Simulation summary

Compound & Space group & System & Functional & V/N [Å³/atom] & experiment \\
\hline
monoclinic ZrSi3O8 & P2/m, #10 & - & PET-MAD-S 1.6+D3(BJ) (machine-learned potential) & 9 & - \\
orthorhombic Hg2TeO3 & Pma2, #28 & at 1 GPa & PBE+D3(BJ) & 19 & Hg2TeO3 (Pma2) at ambient pressure: volume = 19.69 Å³/atom (diffraction) \\
monoclinic MgCd2ZnTe4 & Cm, #8 & -2% biaxial strain in the (001) plane & GGA-PBE & 33 & - \\
WTiS4 & Imma & at 15 GPa & PET-MAD-S 1.6 (machine-learned potential) & 16 & - \\
trigonal RbNaGeF6 & P3m1, #156 & - & vdW-DF & 16 & - \\
trigonal In3GaAl2P6 & P3m1, #156 & - & GFN1-xTB (tight binding) & 24 & - \\
rhombohedral Mo2Si5C7 & R3m, #160 & +1% biaxial strain in the (0001) plane & PET-OMAD-S (machine-learned potential) & 11 & - \\
rhombohedral TiZn & R-3m, #166 & - & MACE-MPA-0 (machine-learned potential) & 16 & - \\